Simulation summary

## La₄Fe₅Ru (C2/m, #12)
DFT (r2SCAN) results
maximum local magnetic moment: 2.74 μB
magnetization: 0.00 T
absolute spin polarisation at the Fermi level: 0.00 %
energy gain of the FM state over the most stable alternative spin configuration: -61 meV per magnetic atom

## ScTiPt₂ (P4/mmm, #123)
DFT (r2SCAN) results
maximum local magnetic moment: 0.44 μB
magnetization: 0.00 T
absolute spin polarisation at the Fermi level: 0.00 %
energy gain of the FM state over the most stable alternative spin configuration: -4 meV per magnetic atom

## ScV₆O₈ (I4̄2m, #121)
DFT (r2SCAN) results
maximum local magnetic moment: 1.97 μB
magnetization: 0.00 T
absolute spin polarisation at the Fermi level: 0.00 %
energy gain of the FM state over the most stable alternative spin configuration: -301 meV per magnetic atom

## Mg3IrO6 (Ia-3)
DFT (r2SCAN) results
maximum local magnetic moment: 1.14 μB
magnetization: 0.00 T
energy gain of the FM state over the most stable alternative spin configuration: -73.1 meV per magnetic atom

## MnInAsO₅ (P4/nmm, #129)
r2SCAN+U+rVV10 results
maximum local magnetic moment: 3.99 μB
magnetization: 0.00 T
energy gain of the FM state over the most stable alternative spin configuration: -17 meV per magnetic atom

## Cu₃Zn₂O₅ (C2/m, #12)
DFT (r2SCAN) results
maximum local magnetic moment: 0.57 μB
magnetization: 0.00 T

## NiPd2Zn (I4/mmm)
DFT (r2SCAN) results
maximum local magnetic moment: 0.92 μB
magnetization: 0.23 T
absolute spin polarisation at the Fermi level: 75 %
energy gain of the FM state over the most stable alternative spin configuration: 13 meV per magnetic atom

## LuCuCo₂O₄ (P3̄m1, #164)
r2SCAN+U results
maximum local magnetic moment: 2.48 μB
magnetization: 0.00 T
energy gain of the FM state over the most stable alternative spin configuration: -32 meV per magnetic atom

## Ti₈VCo (P4/m, #83)
DFT (r2SCAN) results
maximum local magnetic moment: 2.12 μB
magnetization: 0.00 T
absolute spin polarisation at the Fermi level: 3 %
energy gain of the FM state over the most stable alternative spin configuration: -84 meV per magnetic atom

## K₂Na₄Co₂O₅ (P4₂/mnm, #136)
r2SCAN+U results
maximum local magnetic moment: 2.32 μB
magnetization: 0.00 T
energy gain of the FM state over the most stable alternative spin configuration: -68 meV per magnetic atom

## Pt₂SnVSe₆ (Pm, #6)
r2SCAN+rVV10 results
remark: the magnetic order is undecided
maximum local magnetic moment: 1.61 μB
magnetization: 0.07 T
absolute spin polarisation at the Fermi level: 54 %
energy gain of the FM state over the most stable alternative spin configuration: 0.0 meV per magnetic atom

## FeAlGe₂ (R3̄m, #166)
DFT (r2SCAN) results
maximum local magnetic moment: 1.78 μB
magnetization: 0.00 T
absolute spin polarisation at the Fermi level: 0.00 %
energy gain of the FM state over the most stable alternative spin configuration: -74 meV per magnetic atom

## ZrTiCr₂SnGe (Pmc2₁, #26)
DFT (r2SCAN) results
maximum local magnetic moment: 3.05 μB
magnetization: 0.04 T
absolute spin polarisation at the Fermi level: 1 %

## FeAl (P4/mmm, #123)
r2SCAN+rVV10 results
maximum local magnetic moment: 2.23 μB
magnetization: 0.00 T
absolute spin polarisation at the Fermi level: 0.00 %
energy gain of the FM state over the most stable alternative spin configuration: -99.3 meV per magnetic atom
lab value: FeAl (Pm-3m): ordered moment = 0 μB (for Fe)

## Cr₅Te₈ (P3̄m1, #164)
DFT (r2SCAN) results
maximum local magnetic moment: 3.35 μB
magnetization: 0.50 T
absolute spin polarisation at the Fermi level: 53 %
energy gain of the FM state over the most stable alternative spin configuration: 11 meV per magnetic atom
lab value: CrTe1.6 (alloy, C2/m): saturation moment per atom = 0.9231 μB (saturation magnetization)

## Mn(SH)Br (P3m1, #156)
r2SCAN+rVV10 results
maximum local magnetic moment: 4.35 μB
magnetization: 0.00 T
energy gain of the FM state over the most stable alternative spin configuration: -20 meV per magnetic atom

## GGG (Gd₃Ga₅O₁₂)
DFT (r2SCAN) results
remark: the magnetic order is undecided
maximum local magnetic moment: 6.88 μB
magnetization: 0.00 T
energy gain of the FM state over the most stable alternative spin configuration: -1 meV per magnetic atom

## Co2PtS3 (I4/mmm)
r2SCAN+rVV10 results
maximum local magnetic moment: 1.39 μB
magnetization: 0.00 T
absolute spin polarisation at the Fermi level: 0.00 %
energy gain of the FM state over the most stable alternative spin configuration: -58 meV per magnetic atom

## ScTiMn₂Ge₂ (P6̄2m, #189)
DFT (r2SCAN) results
maximum local magnetic moment: 3.50 μB
magnetization: 0.72 T
absolute spin polarisation at the Fermi level: 17 %
energy gain of the FM state over the most stable alternative spin configuration: 38 meV per magnetic atom

## YFe₃Al₂ (P6/mmm, #191)
DFT (r2SCAN) results
remark: the magnetic order is undecided
maximum local magnetic moment: 2.47 μB
magnetization: 0.71 T
absolute spin polarisation at the Fermi level: 43 %
energy gain of the FM state over the most stable alternative spin configuration: 2 meV per magnetic atom

## Co₃ZrO₅ (Pc, #7)
r2SCAN+U+rVV10 results
maximum local magnetic moment: 2.44 μB
magnetization: 0.00 T
energy gain of the FM state over the most stable alternative spin configuration: -57 meV per magnetic atom

## Ba₂Zn₂Be₂Mn₂As₂Te₅ (I4̄m2, #119)
r2SCAN+rVV10 results
maximum local magnetic moment: 3.93 μB
magnetization: 0.00 T
energy gain of the FM state over the most stable alternative spin configuration: -451 meV per magnetic atom

## Na₄NbO₅ (C2/c, #15)
DFT (r2SCAN) results
remark: the magnetic order is undecided
maximum local magnetic moment: 0.73 μB
magnetization: 0.09 T
energy gain of the FM state over the most stable alternative spin configuration: 0.0 meV per magnetic atom

## NaLi₃Mo₂Tc₂O₁₂ (Pn3̄, #201)
r2SCAN+U results
maximum local magnetic moment: 1.41 μB
magnetization: 0.00 T
energy gain of the FM state over the most stable alternative spin configuration: -159 meV per magnetic atom